Simulation summary

[r2SCAN] ScSbTe3 in R3m: theoretical density = 5.67 g/cm³, energy above the lowest-energy combination of other phases = 16 meV per atom, cohesion energy = 3.45 eV per atom
[r2SCAN] Pd3SnO8 in P21/c, temperature: 900, carriers: electrons, doping: 19: polar optical phonon scattering rate of electrons in the pure crystal at 900 K = 139.2 per ps, conduction-band deformation potential = 5.0 eV, electronic relative permittivity ε_el provided to AMSET = 13.7, AMSET input static dielectric constant ε_0 = 18.4, effective polar optical phonon energy = 47 meV, longitudinal modulus M passed to AMSET = 324 GPa
[r2SCAN] LiLa2O2(AsO4) in P-1: incompressibility = 103 GPa
[r²SCAN+rVV10] Y3InTe6 in Cmc2_1: heat of formation = -1.3 eV per atom
[r2SCAN] Be5PtTe6 in P-4m2: heat of formation = -0.4 eV per atom
[r2SCAN] rock-salt InSe in Fm-3m: total magnetic moment per atom = 0.0 μB/atom
[r2SCAN] Cu2ZnHfTe4 in P-42m, carriers: holes, per-atom: 0.1: r2SCAN superconducting transition temperature at a doping of 0.1 holes per atom = 0.3 K, T_c (anisotropic, r2SCAN, 0.1 holes/atom) = 0.4 K, r2SCAN electron-phonon coupling constant λ at a doping of 0.1 holes per atom = 0.40, logarithmic average phonon frequency ω_log at 0.1 holes per atom in r2SCAN = 8.5 meV
[r2SCAN] Cs2HgCd2Te3S in C2, no spin: heat of formation = -0.8 eV per atom
[r²SCAN+U] corundum-type Cr2O3, temperature: 600: Γ_4ph/Γ_total of heat-carrying phonons at 600 K (r2SCAN+U, BTE) = 4.3 %, phonon mean free path at 50% cumulative lattice thermal conductivity at 600 K (BTE, r2SCAN+U) = 41.6 nm
[PBEsol] TaNi2B2 in I4/mmm: incompressibility = 301 GPa
[r2SCAN] SrV2O6 in Pnma: shear modulus G = 45 GPa, Young's modulus of elasticity = 116 GPa
[HSE06] YBi7Au8O24 in Pm: theoretical bandgap = 2.1 eV
[r2SCAN] Y2O2Te in I4/mmm: ε_∞ = 6.30, wavenumber of the lowest optical phonon at the Γ point = 66 1/cm, wavenumber of the highest vibrational mode at the Brillouin zone center with TO–LO splitting = 565 1/cm
[Meep, on r²SCAN with the gap of HSE06] Li2YScSe2S2 in R-3m: polarization contrast ratio of the wire grid at a wavelength of 193 nm = 43.9 dB, TM transmittance of the wire grid at 193 nm = 27 %
[AMSET without the carriers' screening of phonons (r²SCAN's bands fitted to HSE06's, with spin-orbit coupling)] Cs2NaPd3IrTe6 in R-3m, temperature: 300, bands: hse06, carriers: holes, doping: 19: AMSET thermopower at 300 K for 10¹⁹ cm⁻³ hole doping = 428 uV/K, p-type PF_max (AMSET, 300 K) = 12.0 μW/(cm K²), p-type PF_max (AMSET, best axis, 300 K) = 13.6 μW/(cm K²), p-type power factor anisotropy at 300 K (AMSET, best-axis peak over worst-axis value at the same doping) = 1.5, ZT_max (p-type, T = 300 K, κ_ph assumed) = 0.32
[r²SCAN+rVV10] Al2VS4 in R-3m: heat of formation = -1.3 eV per atom
[r2SCAN] In3TaO6 in P312: mean atomic volume = 17 Å3/atom
[r²SCAN+rVV10] MgPo in R-3m: incompressibility = 45 GPa
[r²SCAN+rVV10] BiHgO2Cl in Pnma: theoretical density = 7.71 g/cm³, energy above the lowest-energy combination of other phases = 57 meV per atom, cohesion energy = 3.08 eV per atom
[HSE06] ScSbSe2S in Pnma, carriers: electrons: HSE06 conduction-band effective mass in the light-mass direction = 0.44 m0, HSE06 electron effective mass along the heaviest direction = 3.24 m0, assured m*_DOS,e (HSE06) = 1.36 m0, HSE06 Fermi surface complexity factor for electrons = 2, assured electron Fermi-surface complexity factor N_v*K* at the HSE06 level = 2, smallest HSE06 direct gap between the first and second conduction bands near the band edge = 0.00 eV
[r2SCAN] HfW2O8 in C2/c: incompressibility = 53 GPa; vs experiment: HfW2O8 (α, P213): bulk modulus 69 GPa (298 K)
[Boltzmann equation in r²SCAN] Cs4VSe4 in P4_2/nmc, temperature: 300: r2SCAN BTE mode-averaged phonon linewidth normalized by frequency at 300 K = 7.30 %, wave-like tunneling fraction of the lattice thermal conductivity at 300 K from the Boltzmann transport equation with r2SCAN = 27.00 %
[r²SCAN+U] Ni(NO3)2 in P2_1/c: mean atomic volume = 11 Å3/atom; vs experiment: Ni(NO3)2 (Pa-3): volume 10.85 Å³/atom (diffraction)
[r²SCAN+rVV10] Hg2Mo2As3PSe4 in Pm: theoretical density = 7.06 g/cm³, energy above the lowest-energy combination of other phases = 58 meV per atom, cohesion energy = 3.43 eV per atom
[r²SCAN with the gap of HSE06, with independent particles] Ti2GeO6 in P42/mnm: k (film, λ = 532 nm) = 0.00, n (film, λ = 532 nm) = 2.39
[HSE06] K2PdTe in Cmcm: theoretical bandgap = 1.6 eV
[r2SCAN] Li2MgGa (110) in P-43m: surface energy σ = 0.8 J/m^2
[r²SCAN+D4] TiSe2 in R-3m, wavelength: 700, thickness: 10: flat-surface solar absorptance = 60 %, daylight transmittance at a film thickness of 10 nm = 62 %, width of the energy window where the principal components of Re ε differ in sign = 0.00 eV, difference in reflectivity between polarization directions at a wavelength of 700 nm = 36 points
[r2SCAN] Li5GeP3 (100) in Imm2: surface energy σ = 0.5 J/m^2
[r2SCAN] LaNiC in P42/mmc, (001) surface, no spin: work function Φ = 1.9 eV
[r2SCAN] SrCa6Pd3O12 in C2, (22-1) surface (remark: may be polar): surface energy σ = 1.3 J/m^2
[r²SCAN+U] anatase TiO2: heat of formation = -3.3 eV per atom; vs experiment: formation enthalpy -223 kcal/mol (anatase)